Computed values

We ran r2SCAN+U on Hf$_2$TiO$_6$ (#15) and found that its bulk modulus B is 242 GPa.

We ran r2SCAN on Cs12LiAg5BiTa5Te24 (F222) and found that its mass density is 5.15 g cm⁻³, its signed distance to the hull of all other phases (positive above) is 13 meV/atom and its cohesive energy is 3.33 eV atom⁻¹.

We ran r2SCAN on InSiAsO$_6$(11-22) surface (#149) and found that its surface energy σ is 1.47 J/m².

We ran r2SCAN+D3 on Sr$_6$C (#62) and found that its mass density is 2.79 g cm⁻³, its signed distance to the hull of all other phases (positive above) is 168 meV/atom and its N(E$_F$) is 0.75 per eV per atom.

We ran r2SCAN on NiAs-type IrSb(20-21) surface and found that its work function φ is 4.65 eV.

When Ti$_{25}$Mo$_5$N$_{29}$ (#83) is calculated with r2SCAN, the mean atomic volume is 9.7 Å³/atom.

When La$_2$WO$_6$(102) surface (#19) (against: GaAs) is calculated with band alignment (HSE06, as a correction to r2SCAN), the minimum carrier injection barrier from GaAs at the lowest-energy surface in HSE06 is 1.62 eV.

When Cs$_2$La$_4$Th$_2$Ge$_5$Se$_7$ (#1) is calculated with PBEsol, the ΔH$_f$ is -1.29 eV atom⁻¹.

We ran r2SCAN on vanadium pentoxide (V$_2$O$_5$) (#85) and found that its mean atomic volume is 12.6 Å³/atom. In experiments on V2O5 (Pmmn), the volume is 12.65 Å³/atom (diffraction).

We ran r2SCAN+U+rVV10 on CuSe$_2$O$_6$ (#9) and found that its mass density is 3.88 g cm⁻³ and its signed distance to the hull of all other phases (positive above) is 65 meV/atom.

We ran r2SCAN+rVV10 on GeP$_2$N$_4$(010) surface (#33) and found that its surface energy σ is 1.38 J/m².

When iron(II) titanate (FeTiO$_3$) (#2) is calculated with r2SCAN+U, the largest local moment is 3.42 Bohr magnetons, the magnetisation μ$_{0M}$ is 0.00 T and the min(E$_{non}$-FM) − E$_{FM}$ is -3 meV per magnetic atom. When FeTiO3 (R-3) is measured, the ordered moment is 4 μB (for Fe, approximate, neutron diffraction).

We ran the study of a defect (r2SCAN+rVV10, against HSE06's band edges) on a H interstitial (H$_{\mathrm{i}}$) in SrCu$_2$SiSe$_4$ (#121) and found that its defect formation energy (DFE) with E$_F$ at the center of the band gap, under defect-favoring growth conditions is 1.21 eV.

When SrY$_2$Se$_4$ (#62) is calculated with the study of doping limits (r2SCAN+rVV10, against HSE06's band edges), the p-type pinning energy relative to the VBM is -0.09 eV, the E$_C$ − E$_F$ at the n-type doping limit is -0.52 eV and the larger of the n-type and p-type doping limits is -0.09 eV.

When Zn3SeO4F4 (P2/m) is calculated with r2SCAN+rVV10, the calculated direct gap E$_g$^dir is 0.98 eV.

We ran r2SCAN on W$_5$Os$_4$C$_4$ (#194) (no spin) and found that its mean atomic volume is 12.0 Å³/atom.